[PBEsol+D4] Na3As [P63/mmc], at the lattice parameters of Na3Sb (remark: without LO-TO splitting): maximum zone-center phonon frequency (no LO-TO splitting) = 172 cm^-1
[DFT-LDA] 1T-PtS2 (remark: doubtful: it relaxed to a cell whose proportions differ from the given one's by over 8%; without LO-TO splitting): maximum zone-center phonon frequency (no LO-TO splitting) = 348 cm^-1; vs experimental value: PtS2 (P-3m1): highest zone-centre phonon = 343 cm⁻¹ (film, Raman)
[MACE-MPA-0 (machine-learned potential)] VMnZn6 [P4/mmm] (remark: without LO-TO splitting): maximum zone-center phonon frequency (no LO-TO splitting) = 232 cm^-1
[MACE-MPA-0 (machine-learned potential)] Sn2GeSiO8 [P2/m] (remark: without LO-TO splitting): maximum zone-center phonon frequency (no LO-TO splitting) = 797 cm^-1
[r2SCAN meta-GGA] Sr2BiTaO6 [Pmm2] (remark: without LO-TO splitting): maximum zone-center phonon frequency (no LO-TO splitting) = 787 cm^-1
[PET-OMat-S (machine-learned potential)] YCd [Pm-3m] (remark: without LO-TO splitting): maximum zone-center phonon frequency (no LO-TO splitting) = 120 cm^-1
[SevenNet-l3i5 (machine-learned potential)] MgCd2Cu2HgO6 [Cm] (remark: without LO-TO splitting): maximum zone-center phonon frequency (no LO-TO splitting) = 484 cm^-1
[DFT (PBE)] InBSb2 [P-4m2] (remark: without LO-TO splitting): maximum zone-center phonon frequency (no LO-TO splitting) = 469 cm^-1
[PBEsol+D3(BJ)] Na2LiF3 [P-3m1], +2% (0001) biaxial strain, out-of-plane dimension fixed (remark: without LO-TO splitting): maximum zone-center phonon frequency (no LO-TO splitting) = 513 cm^-1
[DFT (PBE)] Mg2TiSiO6 [R3] (remark: without LO-TO splitting): maximum zone-center phonon frequency (no LO-TO splitting) = 704 cm^-1
[PET-OMAD-S (machine-learned potential)] AlB2-type HfB2 (remark: without LO-TO splitting): maximum zone-center phonon frequency (no LO-TO splitting) = 762 cm^-1
[PBE+D3(BJ)] HfSSe [C2/m] (remark: without LO-TO splitting): maximum zone-center phonon frequency (no LO-TO splitting) = 310 cm^-1
[PBE+D3(BJ)] Al2SeS [R3m] (remark: without LO-TO splitting): maximum zone-center phonon frequency (no LO-TO splitting) = 478 cm^-1
[optB88-vdW] BaAl4 [I4/mmm] (remark: without LO-TO splitting): maximum zone-center phonon frequency (no LO-TO splitting) = 315 cm^-1
[DFT (PBE)] Sc2InN3 [P-3m1] (remark: without LO-TO splitting): maximum zone-center phonon frequency (no LO-TO splitting) = 602 cm^-1
[DFT (PBE)] PbSnSTe [Pmmn], +2.4% [001] uniaxial strain (remark: without LO-TO splitting): maximum zone-center phonon frequency (no LO-TO splitting) = 162 cm^-1
[r2SCAN meta-GGA] Cs2YAgF6 [Fm-3m], +4.5% (110) biaxial strain, out-of-plane dimension fixed (remark: without LO-TO splitting): maximum zone-center phonon frequency (no LO-TO splitting) = 453 cm^-1
[SevenNet-0 (machine-learned potential)] Li2TaNbO6 [P4/mmm] (remark: without LO-TO splitting): maximum zone-center phonon frequency (no LO-TO splitting) = 869 cm^-1
[EAM (force field)] Fe2CoPtNi4 [Pmm2] (remark: without LO-TO splitting): maximum zone-center phonon frequency (no LO-TO splitting) = 300 cm^-1
[DFT-LDA] Mo2SeS3, ultrathin sheet, under an in-plane biaxial strain of +1.6% (remark: without LO-TO splitting): maximum zone-center phonon frequency (no LO-TO splitting) = 454 cm^-1
[PET-OMat-S (machine-learned potential)] SrHfH6 [R-3m] (remark: without LO-TO splitting): maximum zone-center phonon frequency (no LO-TO splitting) = 1415 cm^-1
[PBEsol+D3(BJ)] Mg2ZnO3 [P-3m1], -1% [0001] uniaxial strain (remark: without LO-TO splitting): maximum zone-center phonon frequency (no LO-TO splitting) = 631 cm^-1
[PET-OMAD-S (machine-learned potential)] CsW2S6 [Fd-3m] (remark: without LO-TO splitting): maximum zone-center phonon frequency (no LO-TO splitting) = 466 cm^-1
[DFT-LDA] Ga3P2As [P3m1], at the lattice parameters of Al3P2As (remark: without LO-TO splitting): maximum zone-center phonon frequency (no LO-TO splitting) = 364 cm^-1